DFT results

Formula; Symmetry; Case; measured; Functional; Result
NbPd; P4/nmm; -; -; PET-MAD-S 1.6 (machine-learned potential); bulk elastic modulus 178 GPa
Cu2InAlS2TeSe; P1; 2 + 2 superlattice; -; PET-MAD-S 1.6 (machine-learned potential); formation enthalpy -0.7 eV atom⁻¹
Pd2AlSn; P21/c, No. 14; 2 + 2 superlattice; -; DFT-HSE06; computed VBM–CBM gap 0.0 eV
B2 HfRu; Pm-3m; -; -; MS-PBEl; average DOS within approximately ±0.4 eV of the Fermi level 0.229 states/eV per atom
Hg5ZnS2Te4; P3m1, No. 156; -; -; DFT-PBEsol; cell volume per atom 30 Å^3/atom
Sr2CuO3; Immm, No. 71; -; volume = 14.54 Å³/atom (diffraction); DFT-r2SCAN; cell volume per atom 14 Å^3/atom
InSnCu2; P-6m2, No. 187; 1 + 1 superlattice; -; DFT-PBEsol; computed VBM–CBM gap 0.0 eV
CoAlGe; P4/nmm, No. 129; -; -; PET-OMat-S (machine-learned potential); "stiffness matrix element C44 55.11 GPa; Poisson's ratio (Voigt–Reuss–Hill average) 0.281; speed of sound (longitudinal, polycrystalline) 5.742 km/s; transverse elastic wave velocity in the polycrystal 3.166 km/s; θD from the mean sound velocity 432.6 K"
La2ZnCdSi2; Imm2, No. 44; 1 + 1 superlattice; -; DFT-PBEsol; average DOS within approximately ±0.4 eV of the Fermi level 0.658 states/eV per atom
Nb2Mo5W5; P2/c, No. 13; 2 + 2 superlattice; -; PBEsol+DMFT; "maximum long-time d-shell magnetic moment in the paramagnetic phase 0.077 μB; max. instantaneous d moment 1.739 μB; effective mass enhancement 1.054"
BaCaAg4Ge4; P4/nmm, No. 129; 2 + 2 superlattice; -; PET-MAD-S 1.6 (machine-learned potential); bulk elastic modulus 67 GPa
Sc6HfZr; P-1, No. 2; 2 + 2 superlattice; -; DFT-r2SCAN; average bond length from Hf to its 12 closest atoms 3.220 Å